Calculated properties

hexagonal Cs3K2AuSb2 (cesium potassium gold antimonide) (space group #194) / r2SCAN+rVV10 / formation energy: -0.56 eV/atom
orthorhombic Ra-Pt-Ag compound Ra2Pt2Ag (space group #71) / r2SCAN+rVV10 / formation energy: -0.55 eV/atom
tetragonal Na2CdTiS4 (sodium cadmium titanium sulfide) (space group #82) / r2SCAN+rVV10 / formation energy: -1.25 eV/atom
rhombohedral Mg2CoMoO6 (magnesium cobalt molybdenum oxide) (space group #146) / r2SCAN+U / formation energy: -2.25 eV/atom
trigonal KNaZn2As2 (potassium sodium zinc arsenide) (space group #164) / r2SCAN meta-GGA / formation energy: -0.57 eV/atom
pyrochlore lead pyrotantalate (space group #227) / HSE06 hybrid DFT / formation energy: -2.27 eV/atom
tetragonal CsNaHfO3 (cesium sodium hafnium oxide) (space group #107) / r2SCAN meta-GGA / formation energy: -2.69 eV/atom
Na2ZrTeO6 (space group P21/c) / r2SCAN meta-GGA / formation energy: -2.25 eV/atom
alpha-lithium aluminium oxide (space group #166) / r2SCANh / formation energy: -3.00 eV/atom [experiment: LiAlO2 (P41212): formation enthalpy = -1190 kJ/mol (298 K, Kubaschewski's thermochemical tables)]
Na3BiO4 (space group P2/c) / r2SCAN meta-GGA / formation energy: -1.53 eV/atom [experiment: formation enthalpy = -288 kcal/mol (298 K)]
orthorhombic Cs2Lu2Sn3O10 (cesium lutetium tin oxide) (space group #63) / r2SCAN meta-GGA / formation energy: -2.38 eV/atom
rhombohedral In3GaSb2Se4 (space group #160) / r2SCAN+rVV10 / formation energy: -0.49 eV/atom